Simulation summary

| crystal | symmetry | case | method | remark | result | experiment |
|---|---|---|---|---|---|---|
| Ni2TiIn | Fm-3m | (111) surface, no spin | r²SCAN | - | surface energy 1.97 J/m2 | - |
| D019 Ti3Ga | P63/mmc | - | r²SCAN | - | energy of formation -0.35 eV/atom | - |
| CaEu2Ga | P4/mmm, #123 | - | r²SCAN+rVV10 | - | shear modulus 18 GPa; Young's modulus 44 GPa | - |
| Y2Ru3Ge5 | Ibam, #72 | - | r²SCAN | - | energy of formation -0.68 eV/atom | - |
| ThZn2 | P6/mmm, #191 | - | r²SCAN+rVV10 | - | net moment 0.00 μB/atom | - |
| CuPN2 | I-42d, #122 | (101) surface plane | r²SCAN+rVV10 | may be polar | surface energy 2.04 J/m2 | - |
| YGa | Pm-3m, #221 | - | r²SCAN | - | energy of formation -0.65 eV/atom | YGa (Cmcm): formation enthalpy = -140 kJ/mol (powder, high-temperature direct synthesis calorimetry) |
| Sm8HfPd7Sb16 | I-4m2, #119 | - | r²SCAN | - | bulk modulus 74 GPa | - |
| Lu7Bi8RuO32 | P1, #1 | - | B3LYP | - | net moment 0.00 μB/atom | - |
| ZrAl2Si | I4/mmm, #139 | - | r²SCAN | - | volume 16.7 Å³/atom | - |
| MgAu2In2 | Pmmn, #59 | - | r²SCAN | - | energy of formation -0.41 eV/atom | - |
| PbTeO3 | P41, #76 | - | G0W0 with spin-orbit coupling | - | calculated band gap 4.04 eV | - |
| Cs3Sr2H7 | I4/mmm, #139 | - | r²SCAN | - | shear modulus 11 GPa; Young's modulus 28 GPa | - |
| BaAgO2 | Cmcm, #63 | neutral vacancy on the O sublattice (VO) | r²SCAN | - | change of the net moment by a vacancy 0.00 μB | - |
| hexagonal perovskite Ba5Nb4O15 | - | - | HSE | - | calculated least direct gap 4.16 eV | smallest direct gap = 3.9 eV (powder, diffuse reflectance) |
| Ba3Er2O5I2 | I4/mmm | - | r²SCAN | - | volume 23.2 Å³/atom | - |
| Li16Tl15Zn16PdS32 | P1, #1 | - | r²SCANh | the magnetic order is undecided | largest atomic moment 0.65 μB; magnetisation 0.01 T | - |
| Tb6AuSb5 | C2/m | - | r²SCAN | - | energy of formation -1.25 eV/atom | - |
| Ca9Sn3O2 | P-3m1, #164 | (01-12) surface plane | r²SCAN | - | adsorption energy of whole NH3 in r2SCAN -0.89 eV | - |
| Sm3GaO6 | Cmc21, #36 | - | HSE | 4f levels left out | calculated least direct gap 5.50 eV; calculated band gap with spin-orbit coupling 5.34 eV | - |
| Y(SeO3)F | P21/c, #14 | - | HSE | - | calculated least direct gap 5.97 eV; calculated band gap with spin-orbit coupling 5.79 eV | - |
| vysotskite (PdS) | P42/m, #84 | Mg interstitial (Mg_i) | the study of a defect (r²SCAN, against HSE06's band edges) | - | defect's formation energy in mid-gap, under the growth that favours it 0.89 eV; interstitial's formation energy in mid-gap, from its element -1.61 eV | - |
| SrCd2P2 | P-3m1, #164 | - | HSE06 with spin-orbit coupling where it matters, at 300 K | - | density-of-states mass of the holes in HSE06 0.51 mₑ | - |
| YAlO3 | Pnma | (121) surface | r²SCAN+rVV10 | - | ionization energy 6.70 eV | - |
| ErPdSi | Pmmn, #59 | - | r²SCAN | - | energy of formation -1.07 eV/atom | - |
| LiSr3Pd | P-1, #2 | - | r²SCAN | - | volume 36.5 Å³/atom | - |
| Mg2GaPN4 | Pmn21 | - | a calculation of effective masses (r²SCAN on HSE06's structure, without spin-orbit coupling) | - | distance from the electrons' edge to the other spin's 0.00 eV; electrons' distance to the next band at their edge 1.54 eV; holes' least distance to the next band, among the states near their edge 0.41 eV; hole mass in the lightest direction 0.72 mₑ; hole mass in the heaviest direction 11.51 mₑ; distance from the holes' edge to the other spin's 0.00 eV | - |
| Mg7Zn16BeS24 | Pm, #6 | - | r²SCANh | - | calculated band gap 3.92 eV | - |
| Tb2Zn2Ga3 | Cmcm, #63 | (170) surface plane | r²SCAN | - | work function 3.91 eV | - |
| Ba4Nb14O23 | Cmmm, #65 | - | r²SCAN | - | bulk modulus 181 GPa | - |
| BaBi2Ta2O9 | Cmc21 | - | r²SCAN | - | net moment 0.00 μB/atom | - |
| SrCaCuGe3 | Fmmm | - | r²SCAN+rVV10 | - | shear modulus 47 GPa; Young's modulus 114 GPa | - |